DFT results

1. YAuCd in P6̄2m, no. 189: DFT-r2SCAN volume 22.6 Å³/atom
2. Sm₃Ir₂Pt₂Al₄ in Immm, no. 71: DFT-PBE formation energy -0.98 eV/atom
3. Be₂NiSiS₄ in Pmn2₁, no. 31: DFT-PBE volume 15.4 Å³/atom
4. Ni₂Ga₂O₅ in C2/m, no. 12: DFT-r2SCAN largest atomic moment 1.59 μB, magnetisation 0.00 T, lead of parallel spins over the best other order -112 meV per magnetic atom
5. (C₃H₃N₃)₂(I₂) in C2/m, no. 12: r2SCAN+D4 volume 14.9 Å³/atom
6. Ce₂B₃C₅ in Amm2, no. 38: DFT-r2SCAN formation energy -0.33 eV/atom
7. rhombohedral BiAlO3 in R3c: r2SCANh calculated band gap 4.20 eV
8. MgCu2-type SrAl₂: DFT-PBE formation energy -0.26 eV/atom
9. ordered Sr₀.₅Ca₀.₅AgP in P3̄m1, no. 164: DFT-HSE06 volume 22.2 Å³/atom
10. Eu₂Ir₂HgSn₃ in Cm, no. 8: DFT-r2SCAN magnetic moment 1.74 μB/atom
11. ordered Ba₀.₂₅Sr₀.₇₅O₂ in Cmmm, no. 65: DFT-r2SCAN volume 14.7 Å³/atom
12. NbVSi in I4/mmm, no. 139: DFT-r2SCAN density 6.47 g/cm³, cohesive energy 5.92 eV/atom, states at Fermi level 0.57 per eV per atom
13. K₃Ac₂Te₄I in P2₁/m, no. 11: r2SCAN+rVV10 calculated least direct gap 2.39 eV
14. potassium tetrachloropalladate in P4/mmm, no. 123: r2SCAN+rVV10 volume 28.1 Å³/atom [experimental value: volume = 28.77 Å³/atom (diffraction)]
15. Sc₂Rh₅CuB₂ in P4/mmm, no. 123: DFT-r2SCAN volume 13.5 Å³/atom
16. NdRu₂P₂ in I4/mmm, no. 139: DFT-r2SCAN shear modulus 65 GPa, Young's modulus 158 GPa
17. Cs2Hg3I6Br2 in Cm: DFT-HSE06 calculated least direct gap 2.84 eV
18. TiVO(PO₄) in C2/c, no. 15: DFT-r2SCAN largest atomic moment 2.09 μB, magnetisation 0.00 T, lead of parallel spins over the best other order -4 meV per magnetic atom
19. LiPdF₃ in R3c, no. 161: DFT-HSE06 volume 12.2 Å³/atom
20. Fe₂TiO₆ in P312, no. 149, element: Fe: PBEsol+U+V mean U by linear response 7.43 eV, mean V to the ligands by linear response 1.46 eV, d share of the valence-band top by PBEsol+U+V 5 %
21. silyl fluoride in Pnma, no. 62: r2SCAN+D4 calculated band gap 6.09 eV
22. BaAgP in P6₃/mmc, no. 194: DD-RSH-CAM with spin-orbit coupling calculated band gap 0.78 eV
23. CsCaBr₂Cl in Cmcm, no. 63: DFT-PBE magnetic moment 0.00 μB/atom
24. CaLuO₂Cl in P2/m, no. 10: r2SCAN+U calculated band gap 4.69 eV
25. LaUSi₂Te₆ in P2/c, no. 13: DFT-PBE largest atomic moment 2.53 μB, magnetisation 0.00 T, size of the spin polarisation at Fermi level 0.0 %, lead of parallel spins over the best other order -2 meV per magnetic atom
26. Li₂SrAs₂ in I4/mmm, no. 139, start: HSE06: GW (G0W0@HSE06) calculated band gap 0.66 eV
27. LiTlCoS₂ in I4̄m2, no. 119: DFT-r2SCAN calculated least direct gap 0.93 eV
28. ordered Sr₀.₅Ca₀.₅O in Fd3̄m, no. 227: r2SCAN+rVV10 volume 15.3 Å³/atom
29. SiI₂ClF₅ in Cm, no. 8: r2SCAN+D4 magnetic moment 0.00 μB/atom
30. VAu3 in Pm-3m: DFT-PBE formation energy 0.08 eV/atom
31. LiCoPtAl₄ in P4/mmm, no. 123: DFT-PBE density 5.94 g/cm³, cohesive energy 4.27 eV/atom, states at Fermi level 0.48 per eV per atom
32. Rb2SeBr6 in Fm-3m: rev-vdW-DF2 magnetic moment 0.00 μB/atom